Calculated properties

When monoclinic CsHTe (P2_1/m, No. 11) is calculated with vdW-DF2, the volume is 42 Å^3/atom.
We ran r²SCAN on Na2Ba2UO2S4 (P-1) (+2.4% uniaxial strain along [001]) and found that its volume is 24 Å^3/atom. As measured, unstrained Na2Ba2UO2S4 (P-1) has a volume of 22.92 Å³/atom (100 K, diffraction).
When hexagonal Zr3Rh2PdAl3 (P-62m, No. 189) is calculated with r²SCAN, the volume is 17 Å^3/atom.
When CTe2 (Pbcn) (at 0.5 GPa) is calculated with PET-OMat-S+D3(BJ) (machine-learned potential), the volume is 29 Å^3/atom.
We ran MACE-MPA-0 (machine-learned potential) on monoclinic CrIr2 (Cm, No. 8) and found that its volume is 14 Å^3/atom.
We ran r²SCAN+SOC on monoclinic HfNb2Si3Ge3 (C2, No. 5) and found that its volume is 16 Å^3/atom.
We ran WC on trigonal PbTeWO6 (P3, No. 143) and found that its volume is 15 Å^3/atom.
We ran r²SCAN on orthorhombic Y2Ni2Al (Immm, No. 71) and found that its volume is 19 Å^3/atom.
When hexagonal Pd2AgCu2In (P-6m2, No. 187) (at 12 GPa) is calculated with PET-OMat-S (machine-learned potential), the volume is 14 Å^3/atom.
When trigonal CaAg2S2 (P-3m1, No. 164) (at 5 GPa) is calculated with r²SCAN, the volume is 19 Å^3/atom.
We ran PET-OMat-S+D3(BJ) (machine-learned potential) on CuBi2S3F (P21/m) (-1% uniaxial strain along [010]) and found that its volume is 19 Å^3/atom.
We ran r²SCAN on TiTaIrNi5 (Pmm2) and found that its volume is 12 Å^3/atom.
When monoclinic MgSn2O3 (C2/m, No. 12) (-3% biaxial strain in the (001) plane) is calculated with r²SCAN+D3(BJ), the volume is 16 Å^3/atom.
When orthorhombic BaCaMg4Bi4 (Cmme, No. 67) is calculated with GGA-PBEsol, the volume is 30 Å^3/atom.
We ran GGA-PBEsol on rhombohedral La8P3NS3 (R-3m, No. 166) (+2% biaxial strain in the (10-10) plane) and found that its volume is 27 Å^3/atom.
When tetragonal NbCo3Al2 (P4/mmm, No. 123) is calculated with TM, the volume is 12 Å^3/atom.